Computed values

C20H14S2 (space group P-1); r2SCAN; Eg (r2SCAN, no SOC) 2.21 eV
C3H6AgClN4 (space group Pnma); r2SCAN; Eg (r2SCAN, no SOC) 2.58 eV
bikitaite (LiAlSi2O6·H2O) (space group P1); r2SCAN; Eg (r2SCAN, no SOC) 5.65 eV
C2H5K2NO5S2 (space group P21/c); r2SCAN; Eg (r2SCAN, no SOC) 4.68 eV
Rb2Pb2O3 (space group I213); r2SCAN; Eg (r2SCAN, no SOC) 2.15 eV
Rb2NaLiTe2 (space group Ibam); r2SCAN; Eg (r2SCAN, no SOC) 2.77 eV
Cs2SbBr6Cl (space group Fm-3m); r2SCAN; Eg (r2SCAN, no SOC) 0.47 eV
C5H6N2O4 (space group C2/c); r2SCAN; Eg (r2SCAN, no SOC) 3.63 eV
RaCeN2 (space group P63/mmc); r2SCAN; Eg (r2SCAN, no SOC) 0.99 eV
Na2PbZnF8 (space group Cmmm); r2SCAN; Eg (r2SCAN, no SOC) 2.61 eV
Ge3N4 (space group I-43d); r2SCAN; Eg (r2SCAN, no SOC) 2.40 eV
HfNiPb (space group F-43m); r2SCAN; Eg (r2SCAN, no SOC) 0.35 eV
C4H8Br4STe (space group P-1); r2SCAN; Eg (r2SCAN, no SOC) 2.24 eV
C5H8O7P2S2 (space group C2/c); r2SCAN; Eg (r2SCAN, no SOC) 3.41 eV
C6H12N2O8 (space group P21/c); r2SCAN; Eg (r2SCAN, no SOC) 4.25 eV
Cd2GeS4 (space group I-42m); r2SCAN; Eg (r2SCAN, no SOC) 2.48 eV
triclinic Ag2Mo2O7; r2SCAN; Eg (r2SCAN, no SOC) 2.03 eV [observed: band gap = 2.63 eV (diffuse reflectance)]
CsRbAuCl (space group R3m); r2SCAN; Eg (r2SCAN, no SOC) 3.14 eV
Ca4AlTi3Si4O19F (space group P-1); r2SCAN; Eg (r2SCAN, no SOC) 3.54 eV
C14H14BrF3O2 (space group P-1); r2SCAN; Eg (r2SCAN, no SOC) 3.86 eV
C8H12O4 (space group P-1); r2SCAN; Eg (r2SCAN, no SOC) 3.66 eV
CsPbBrCl2 (space group P4/mbm); r2SCAN; Eg (r2SCAN, no SOC) 2.30 eV [observed: CsPbBrCl2 (alloy, Pnma): band gap = 2.88 eV]
C14H12N2O4S (space group P21); r2SCAN; Eg (r2SCAN, no SOC) 2.38 eV
RbTlPbO3 (space group P21/m); r2SCAN; Eg (r2SCAN, no SOC) 1.50 eV